BaCaPb (Pnma) | HSE06 with spin-orbit coupling | calculated band gap 0.35 eV
Sr2Bi2Se5 (P-3m1) | GW (G₀W₀@HSE06) | calculated band gap 1.51 eV
ScSb3Te6 (P21/m) | HSE06 | calculated band gap 0.52 eV
CsLiZn3O4 (Cm) | HSE06 | calculated band gap 3.55 eV
lithium manganese oxide (No. 141) | r²SCAN | calculated band gap 0.00 eV [measured: LiMn2O4 (Fd-3m): band gap 1.2 eV]
Mg5P8 (magnesium phosphide) (No. 12) | HSE06 | calculated band gap 1.16 eV
barium zirconium silicate (No. 188) | r²SCAN | calculated band gap 5.38 eV
corundum-type vanadium sesquioxide | HSE06 | calculated band gap 2.05 eV [measured: V2O3 (monoclinic, antiferromagnetic insulator, C2/c): band gap 0.75 eV (single crystal, optical conductivity)]